| Formula | Space group | Case | lab value | Theory | Remark | Result |
|---|---|---|---|---|---|---|
| CsSiO₆I | P312 | - | - | hybrid DFT (HSE06) | - | calculated minimum direct band gap 5.205 eV |
| orthorhombic Sn$_2$GeSi | Pmm2 | - | - | hybrid DFT (HSE06) | - | lowest q = 0 optical phonon frequency ν$_{opt}$ (minus sign if imaginary) 59.84 cm-1 |
| Lu2Ni2Te | P-6m2 | - | - | DFT (r2SCAN) | - | second-order elastic constant C$_{33}$ 132.7 GPa; second-order elastic constant C$_{44}$ 34.70 GPa; ν (Hill average) 0.342; longitudinal sound speed in the polycrystalline material 3.712 km/s; transverse wave speed c$_T$ in a polycrystalline solid 1.818 km/s; Θ$_D$ (elastic) 220.2 K |
| pyrite-type PbO$_2$ | Pa-3 | sheared by +4.5% between the [110] and [001] axes | - | DFT (r2SCAN) | - | mean NN distance 2.171 Å; shortest O–neighbor distance in the first coordination shell 2.154 Å; maximum first-shell bond length around oxygen 2.234 Å |
| tetragonal Pb$_3$Y$_6$O$_2$ | I4/mmm | - | - | DFT-LDA | - | lowest q = 0 optical phonon frequency ν$_{opt}$ (minus sign if imaginary) 44.33 cm-1 |
| rhombohedral Y$_2$N | R-3m | - | - | MVS | - | DOS within ~0.2 eV of E$_F$ 0.752 states/eV per atom |
| LaIrCo2 | C2/m | - | - | hybrid DFT (HSE06) | - | average volume per atom 19.8 Å3/atom |
| hexagonal LiNaTe | P-62m | - | - | N12 | - | calculated band-gap energy 1.98 eV |
| trigonal Al$_3$TlP$_4$ | P3m1 | - | - | hybrid DFT (HSE06) | without LO-TO splitting | top zone-centre optical mode 462 cm-1 |
| trigonal Sn$_3$ZrS$_7$Se | P3m1 | sheared by +2.25% between the [11-20] and [1-100] axes | - | r2SCAN+D3(BJ) | - | calculated minimum direct band gap 1.398 eV |
| cubic Cu$_4$ZnZr | F-43m | - | - | DFT (PBEsol) | - | calculated band-gap energy 0.00 eV |
| cubic Cu$_4$AuRh | F-43m | - | - | PET-MAD-S 1.6 (machine-learned potential) | - | shear modulus (VRH average) 56.86 GPa; E$_{Hill}$ 151.7 GPa; second-order elastic constant C$_{11}$ 207.6 GPa; second-order elastic constant C$_{12}$ 125.1 GPa; second-order elastic constant C$_{44}$ 70.52 GPa; ν (Hill average) 0.334 |
| bromellite (BeO) | - | - | volume 6.90 Å³/atom (diffraction) | DFT (PBEsol) | - | average volume per atom 6.9 Å3/atom |
| ZrN | P-62m | - | ZrN (Fm-3m): volume 11.99 Å³/atom (diffraction) | DFT (r2SCAN) | - | average volume per atom 13.2 Å3/atom |
| trigonal AlGa$_3$P$_2$Sb$_2$ | P3m1 | - | - | WC | - | DOS within ~0.2 eV of E$_F$ 0.045 states/eV per atom |
| rutile VO$_2$ | - | - | - | PBEsol+DMFT | - | largest long-lived d-shell local moment in the paramagnetic state 0.652 μ_B; largest unscreened (instantaneous) d-shell local moment 1.572 μ_B; quasi-particle mass in units of the bare band mass 2.037 |
| pyrochlore Ti$_2$Lu$_2$O$_7$ | - | P = 4.5 GPa | - | hybrid DFT (HSE06) | - | calculated band-gap energy 4.34 eV |
| rhombohedral Pt$_3$RhCa$_2$ | R-3m | - | - | DFT (r2SCAN) | - | average volume per atom 18.3 Å3/atom |
| rhombohedral SnLa$_2$Te | R-3m | - | - | DFT (PBEsol) | - | formation energy per atom -1.19 eV/atom |
| orthorhombic W$_2$MoN$_6$ | C222 | - | - | BEEF-vdW | - | electron effective mass m* 0.25 m0 |
| orthorhombic CdMg$_2$CaO$_4$ | Cmmm | ε$_{biax}$ = -3% in the (001) plane | - | DFT-LDA | - | calculated minimum direct band gap 2.984 eV |
| Pd | - | uniaxially strained by +3.6% along [110] | unstrained Pd (Fm-3m): band gap 0 eV (a metal, no gap) | hybrid DFT (HSE06) | - | calculated band-gap energy 0.00 eV |
| rhombohedral Ge$_2$Sb$_2$Se$_5$ | R3m | - | - | hybrid DFT (HSE06) | - | calculated band-gap energy 0.31 eV |
| Ga4Bi3Sb | P-43m | - | - | optB88-vdW | doubtful: the pseudopotential, basis or grid may have caused an error | maximum phonon frequency at Γ (simulation cell) 191.5 cm-1 |